ZrCoNiSi$_2$(100) surface (I$\bar{4}$m2, no. 119), 5.6 Å film by PBEsol => calculated band gap 0.00 eV
ordered MoSe$_{0.5}$S$_{1.5}$ (Cm, no. 8), 2D sheet, 1 layer by HSE06@PBE => calculated band gap 2.17 eV; vs lab value: MoSe0.5S1.5 (alloy, P63/mmc): optical gap = 1.79 eV (1 layer, photoluminescence)
In$_3$Ga$_3$AsSb$_5$ (Cm, no. 8) by LAK => calculated band gap 0.34 eV
MoPI (P63mc), sheet, 1 layer by LDA => calculated band gap 0.00 eV